First-principles data

Ag2SnSb (Fm-3m) | DFT-LDA | density of states within about 0.2 eV of the Fermi level 0.329 states/eV per atom | mean Fermi velocity 11.79 10⁵ m/s
ordered Cd$_{0.75}$Zn$_{0.25}$Se (I-42m, No. 121) | DFT-LDA | volume 26 Å³/atom
SrPbAlTaO$_6$ (F-43m, No. 216) | SevenNet-l3i5 (machine-learned potential) (remark: doubtful: the cell and its end members may not have kept one structure) | energy of mixing from Sr2AlTaO6 and Pb2AlTaO6 in the Fm-3m structure 1.870 meV/atom
tetragonal PtS, -2.4% biaxial strain in the (110) plane | DFT (r2SCAN) | lowest optical phonon at the zone centre (negative if imaginary) 108.4 cm⁻¹
ScInCl$_4$Br$_2$ (C2, No. 5) | rVV10 | bulk modulus 18 GPa
CaPdAlSi$_2$ (I-4m2, No. 119), +1.2% biaxial strain in the (100) plane | SevenNet-l3i5 (machine-learned potential) | energy relative to the unstrained cell 2.453 meV/atom | mean in-plane stress, positive in tension 1.805 GPa
cubic perovskite CsHgF$_3$, -2.4% biaxial strain in the (111) plane | DFT (r2SCAN) | volume 19 Å³/atom; vs experimental value: unstrained CsHgF3 (Pm-3m): volume 19.09 Å³/atom (diffraction)
TiIr$_2$Ga (I4/mmm, No. 139) | DFT (r2SCAN) (remark: without LO-TO splitting) | top optical phonon 269 cm-1
Zn$_2$Cd$_3$SSe$_4$ (Imm2, No. 44) | hybrid DFT (HSE06) | lowest optical phonon at the zone centre (negative if imaginary) 39.77 cm⁻¹
wulfenite (PbMoO4) (I41/a) | evGW@r2SCAN | calculated band gap 5.0 eV
Ga$_2$AlPAs$_2$ (I-4m2, No. 119) | GFN1-xTB (tight binding) | shear modulus (Hill average) 31.35 GPa | Young's modulus (Hill average) 80.74 GPa | elastic constant C11 111.2 GPa | elastic constant C12 30.65 GPa | elastic constant C13 48.74 GPa | elastic constant C33 91.91 GPa
Ga$_6$P$_2$As$_3$Sb (P-4m2, No. 115) | DFT (r2SCAN) (remark: without LO-TO splitting) | top optical phonon 360 cm-1